Computed values

## Nb-W-Mo compound NbWMo (Fmm2), (010) surface, 11.4 Å thick layer
PBE results
workfunction: 4.55 eV

## Ga3NAs2 (I-4m2), (100) surface, 7.6 Å film
HSE03 results
remark: doubtful: the step to a band edge, which was taken from another method's bands, may not hold here
workfunction: 4.82 eV

## ordered HfGe<sub>0.5</sub>Si<sub>1.5</sub>(100) surface (C2), 8.8 Å thick layer
PBE results
workfunction: 4.02 eV

## Li-Ag-Sn compound Li<sub>2</sub>AgSn (Fm-3m), (110) surface, 6.7 Å thick layer
revPBE results
workfunction: 3.75 eV

## Zr-Pt-Cu compound Zr<sub>2</sub>PtCu, film with its surfaces parallel to the (110) planes, thickness ~9 Å, Ag replacing the outermost Cu atoms
PBE results
workfunction: 3.75 eV

## ordered MoAs<sub>0.5</sub>P<sub>0.5</sub>(100) surface (Pmn2<sub>1</sub>), 6.5 Å thick layer
WC results
workfunction: 4.26 eV

## fcc copper(001) surface, 5.3 Å thick layer
PBE results
workfunction: 4.65 eV
experiment: work function 4.59 eV (fcc, single crystal, (001) face)

## lanthanum dicarbide, film with its surfaces parallel to the (001) planes, thickness ~13 Å, Ge replacing the outermost C atoms
PBE+D3(BJ) results
workfunction: 4.91 eV

## rock-salt NbC (Fm-3m), (001) surface, 8.9 Å film
PBEsol results
workfunction: 3.66 eV
experiment: NbC (Fm-3m): work function 4.1 eV

## BaFe<sub>2</sub>Se<sub>3</sub> (barium iron selenide) (Pnma), (001) surface, 8.9 Å thick layer
PBEsol results
remark: not the ground state
workfunction: 3.88 eV

## TiNbGe2 (Cmmm), (100) surface, 7.2 Å film
LDA results
workfunction: 4.30 eV

## rutile vanadium dioxide(100) surface (P4<sub>2</sub>/mnm), 11.3 Å thick layer
LDA results
workfunction: 6.03 eV
experiment: VO2 (P21/c): work function 4.81 eV

## B1 scandium nitride(110) surface, 7.9 Å thick layer
LDA results
workfunction: 3.53 eV

## FeNiB2 (Pmn21), (100) surface, 7.7 Å film
LDA results
remark: doubtful
workfunction: 5.30 eV

## HfSeTe (P3m1), 2D form, N = 4 layers
LDA results
remark: doubtful
workfunction: 5.14 eV

## marcasite-type copper diselenide(010) surface, 12.2 Å thick layer
PBEsol results
workfunction: 5.07 eV

## Pd-Pt compound PdPt (P4/nmm), (100) surface, 6.9 Å thick layer
LDA results
workfunction: 5.26 eV

## Co-Cu compound CoCu<sub>3</sub> (Pmmm), (110) surface, 8.1 Å thick layer
PBEsol results
workfunction: 5.00 eV

## Ni-In compound NiIn<sub>2</sub> (I4/mcm), (101) surface, 10.5 Å thick layer
r2SCAN results
workfunction: 4.28 eV

## HfNi<sub>2</sub>GaAs (hafnium nickel gallium arsenide) (I4mm), (100) surface, 5.7 Å thick layer
PBE results
workfunction: 4.36 eV

## tungsten phosphide(11-20) surface (P-6m2), 11.2 Å thick layer
rVV10 results
workfunction: 4.91 eV

## HfCoSi (hafnium cobalt silicide) (F-43m), (110) surface, 8.1 Å thick layer
PBEsol results
workfunction: 3.82 eV

## WMoC (tungsten molybdenum carbide) (P2<sub>1</sub>2<sub>1</sub>2), (001) surface, 12.0 Å thick layer
PBEsol results
workfunction: 4.40 eV

## WGeSi(100) surface (I4mm), 9.8 Å thick layer
r2SCAN results
workfunction: 4.88 eV